First-principles data

According to PET-MAD, trigonal BeMoO4 (P3_121) (temperature: 1200) has a mean linear thermal expansion from 300 K to 1200 K in dynamics under a universal potential of 14.0 10⁻⁶/K. At the r²SCAN+U level, rhombohedral FeAl3O6 (R3) shows a computed band gap of 2.81 eV. At the GGA-PBE level, tetragonal Pt2NiAl (P4/mmm) shows a volume of 13.9 Å³ per atom. According to the learned potential PET-OMATPES, tetragonal Mn4NI5 (I-4) has a height above the crystal of the lowest other structure found, in a learned potential at its own relaxed structures of -45 meV per atom. According to HSE06+D3, Pb2GaO3Cl (R32) has an energy of formation of -1.24 eV per atom. At the r²SCAN+rVV10 level, Ba3In2S5Cl2 (I4/mmm) shows a volume of 27.8 Å³ per atom. According to r²SCAN, GdCuAu (Imm2) has a largest atomic moment of 7.11 μB, a magnetisation of 0.00 T, a size of the spin polarisation at Fermi level of 4 % and a lead of parallel spins over the best other order of 0.0 meV per magnetic atom. According to r²SCAN, tetragonal CeCo2B2C (I4/mmm) has a net moment of 0.00 μB per atom. At the r²SCANh level, tetragonal Rb2HgSnO4 (P4/mmm) shows a net moment of 0.00 μB per atom. At the r²SCAN level, orthorhombic ThTi2Si2C (Pmma) shows an energy of formation of -0.78 eV per atom. According to GGA-PBE, tetragonal V4Zn5 (I4/mmm) has a shear modulus of 55 GPa and a Young's modulus of 145 GPa. At the GGA-PBE level, orthorhombic Ba2ErInSe3S2 (Cmc2_1) shows a density of 5.42 g/cm³ and an energy above competing phases of 21 meV/atom. At the GGA-PBE level, Ti2B5 (C2/m) shows a density of 4.28 g/cm³, an energy above competing phases of 45 meV/atom, a cohesive energy of 6.84 eV/atom and a states at Fermi level of 0.13 per eV per atom. In experiments on Ti2B5 (hexagonal, P63/mmc), the density is 4.63 g/cm³ (theoretical density). According to GGA-PBE, trigonal Tm3Ag7In2 (P-3m1) has a volume of 20.7 Å³ per atom. According to r²SCAN, hexagonal GdOs3B (P6_3/mmc) has a net moment of 1.31 μB per atom. According to r²SCAN, tetragonal SrLaRu4As4 (P4/mmm) has a density of 7.92 g/cm³, an energy above competing phases of 8 meV/atom, a cohesive energy of 5.05 eV/atom and a states at Fermi level of 0.56 per eV per atom. At the r²SCAN+rVV10 level, erniggliite (Tl2SnAs2S6) shows a volume of 25.2 Å³ per atom. As measured, it has a volume of 25.17 Å³/atom (diffraction). At the r²SCAN level, hexagonal Hf2Zr (P-62m) shows an energy of formation of 0.01 eV per atom. According to optB86b-vdW, matlockite-type PbBrF has a net moment of 0.00 μB per atom. According to r²SCAN, Ti4MoSi2B (Fmmm) has a computed band gap of 0.00 eV. According to GGA-PBE, monoclinic Fe2O3·2H2O (C2) has a volume of 11.0 Å³ per atom. At the r²SCAN+U level, RbAgNi2F6 (R32) shows a largest atomic moment of 1.74 μB, a magnetisation of 0.00 T and a lead of parallel spins over the best other order of -61 meV per magnetic atom. At the vdW-DF3-opt2 level, orthorhombic Ca2ReAlP2 (Ibam) shows a net moment of 0.00 μB per atom. At the r²SCAN+rVV10 level, antifluorite Na2Se shows an energy of formation of -1.25 eV per atom. In experiments on it, the formation enthalpy is -341.4 kJ/mol (298 K). According to r²SCAN, cubic Au2ZrAl (Fm-3m) has a volume of 18.1 Å³ per atom. At the r²SCAN level, orthorhombic ScIrSi (Pnma) shows a net moment of 0.00 μB per atom. According to r²SCAN, Ag2ScVS4 (C2/m) has a volume of 21.3 Å³ per atom. At the r²SCAN level, Be12C3N4 (R3) shows a computed least direct gap of 2.94 eV. At the r²SCAN+rVV10 level, orthorhombic AgMnF3 (Pnma) shows a net moment of 0.00 μB per atom. According to HSE06, orthorhombic CsCu2VS4 (Ama2) has a computed band gap of 2.16 eV. At the r²SCAN level, Mo2Ni3Si Laves phase shows a shear modulus of 145 GPa and a Young's modulus of 367 GPa. At the r²SCAN+rVV10 level, hexagonal YCoGeH2 (P-6m2) shows an energy of formation of -0.46 eV per atom.